DFT results

formula  space group  system  measured  method  remark  result
TiNiSi  F-43m  (110) surface, 9.9 Å film  -  PBEsol  doubtful: the gap is so narrow that the bands may be crossed or inverted  calculated band gap 0.0 eV
LaGa2  Cmmm, no. 65  neutral V_La, 24-atom supercell at -2.4% equibiaxial strain parallel to (11-20), Ga-rich growth conditions  -  PBEsol  -  ΔEf 2.0 eV
B2NP  R3m, no. 160  -  -  PBE  -  formation energy from the elements -0.2 eV/atom
ordered Ge0.5SiSn0.5C  P3m1, no. 156  neutral V_Ge, simulation box of 24 atoms  -  PBEsol  -  N(E) within ~0.4 eV of EF 0.170 states/eV per atom
SnGeO4  Cmmm  In substituting for Ge, 1 in 4  -  PBE  -  ΔE_sub 1.8 eV
ordered Ta0.25Nb0.75  Fm-3m, no. 225  -  -  PET-OMat-S (machine-learned potential)  -  cell volume per atom 18 Å³ per atom
LiPO2H2  C2/m, no. 12  -  -  PBE+D3(BJ)  -  average spacing between adjacent layers 5.839 Å
anti-NiAs-type NbN  -  O_N, 1 of 18 replaced  -  LDA  doubtful: it includes the strain energy of another functional's geometry  ΔE_sub -0.5 eV
ordered Mo0.75W0.25S2  Imm2, no. 44  neutral W_Mo (site 1 of 2), 24 atoms per supercell, pure elements as reference  -  PET-OMAD-S+D3(BJ) (machine-learned potential)  -  ΔEf 0.2 eV
2H-SiC  P63mc  (10-10) surface, 8.0 Å film, hydrogen-capped  -  PBEsol  -  E_surf with the bulk solid and H2 molecules as reference states -0.003 J/m^2
B20 RuGe  -  (001) surface, t_film = 7.2 Å  -  PBE  -  work function Φ 4.6 eV
Heusler TiFe2Sn  -  -  -  r2SCAN  -  calculated band gap 0.4 eV
TaPtS3Se  P3m1, no. 156  As_S (site 2 of 3), 1 of 12 replaced  -  PW91  doubtful: it includes the strain energy of another functional's geometry  ΔE_sub 0.8 eV
ZnCr2O2Se2  Cm, no. 8  -  -  PBEsol  -  largest atomic spin magnetic moment 2.499 μ_B
body-centered cubic K  -  (001) surface, t_film = 13.0 Å  -  WC  doubtful: the k-mesh, or the interpolation on it, may be too coarse  N(E) within ~0.2 eV of EF 0.808 states/eV per atom
β-PbO  Pbcm  sheet, 3 layers  bulk PbO (P4/nmm): smallest direct gap 2.84 eV (300 K, optical absorption)  PBE0@PBE  -  calculated Eg (direct) 4.208 eV